Calculated properties

With r2SCAN+rVV10, we obtain for molybdenum disulphide (MoS₂) (P6̄m2) a valence-band hole effective mass within the ab plane of 1.2 m_0 and a hole effective mass along c of 0.74 m_0. When MoS2 (2H, P63/mmc) is measured, the hole mass is 0.8 m_e (in the basal plane, 20 K, ARPES).
Calculations on Ca₂NbO₆Pd (P2₁/m) with r2SCAN yield a hole mass along an axis tilted 20° from [101̄] of 0.82 m_0, a hole mass along an axis tilted 22° from [101] of 6.6 m_0 and a hole effective mass along b of 7.1 m_0.